Simulation summary

ZnHg2Te3 in I-4m2 by HSE06 hybrid DFT → calculated E_gap 0.55 eV
trigonal RbKZn2P2 in P-3m1, trigonal by HSE06 hybrid DFT → calculated direct band gap 1.518 eV
monoclinic MgVO2 in C2/m, monoclinic, +2% uniaxial strain along [100] by r2SCAN meta-GGA → net spin moment 0.00 μB/atom
trigonal SnPt3S6Se2 in P3m1, trigonal by HSE06+D3(BJ) → E_f -0.53 eV atom⁻¹
tetragonal YCu3Ge in P4mm, tetragonal by r2SCAN+SOC → E_f -0.35 eV atom⁻¹
tetragonal Cd3BeN2O in P4/mmm, tetragonal, on the lattice of Ca3BeN2O by HSE06 hybrid DFT → calculated E_gap 0.00 eV
rhombohedral Lu2C3N6 in R-3c, rhombohedral, +1.6% uniaxial strain along [1-100] by DFT (PBEsol) → strain energy 0.551 meV atom⁻¹, stress along the uniaxial loading direction (positive for tension) 0.743 GPa
ThCr2Si2-type LaCo2P2, at 6 GPa by MN15-L → mean density of states in a window of roughly ±0.2 eV centred on EF 0.445 states/eV per atom, spin polarization near the Fermi level 6.86 %, largest on-site spin moment 1.012 μ_B [measured: LaCo2P2 (I4/mmm) at ambient pressure: ordered moment 0.46 μB (single crystal, for Co, 2 K, spontaneous magnetisation per Co)]
orthorhombic CdZn3SeTeS2 in Amm2, orthorhombic by DFT (PBEsol) (remark: doubtful) → ε(0) 10.5
orthorhombic GeSnO4 in Cmmm, orthorhombic by r2SCAN+rVV10 → average volume per atom 10.6 Å^3/atom
orthorhombic BaSrCaAs2 in Cmc21, orthorhombic by r2SCAN meta-GGA (remark: without LO-TO splitting) → highest optical phonon frequency at Γ 241 cm⁻¹
rhombohedral Pb2CGe in R3m, rhombohedral by mBEEF → mean density of states in a window of roughly ±0.2 eV centred on EF 0.225 states/eV per atom
trigonal CuNi2InSb in P3m1, trigonal by DFT (PBEsol) → electron-phonon resistivity at 300 K 10.5 micro-ohm cm
In5N2As3 in Imm2 by HSE06 hybrid DFT → average volume per atom 22.4 Å^3/atom
tetragonal Ti4WCo3 in P4/mmm, tetragonal by r2SCAN meta-GGA → E_f -0.20 eV atom⁻¹
hexagonal molybdenum digermanide (MoGe2) in P6222, hexagonal by r2SCAN meta-GGA → calculated density 8.881 g/cc, mean nearest-neighbor separation 2.647 Å, unit-cell parameter a 4.806 Å, cell parameter along the c axis 6.765 Å, mean distance d_avg of the 10 nearest atoms from the Mo site 2.724 Å [measured: MoGe2 (β, MoSi2 type, I4/mmm): density 8.91 g/cm³ (calculated from X-ray cell)]
tetragonal fluorine (F) in I4/m, tetragonal, at 1 GPa by rVV10 (remark: without LO-TO splitting) → highest optical phonon frequency at Γ 917 cm⁻¹
trigonal Ti3HfAl8 in P3m1, trigonal by DFT (PBEsol) → incompressibility 119 GPa
monoclinic Y2ScAlO6 in C2/m, monoclinic by DFT-LDA → E_f -3.99 eV atom⁻¹
orthorhombic NbV2Mn3Al6 in Imm2, orthorhombic by DFT-LDA → average volume per atom 12.8 Å^3/atom
triclinic In2AlGaS4 in P1, triclinic, on the lattice of In2AlGaSe4 by HSE06 hybrid DFT → calculated direct band gap 2.551 eV
tetragonal AgCd2AlS4 in I-42m, tetragonal by r2SCAN+rVV10+SOC → electron effective mass m* 0.20 mₑ
tetragonal HfIr2B2 in I4/mmm, tetragonal by r2SCAN+rVV10 → E_f -0.72 eV atom⁻¹
CdHgZn3Se5 in Imm2 by HSE06 hybrid DFT → calculated direct band gap 1.450 eV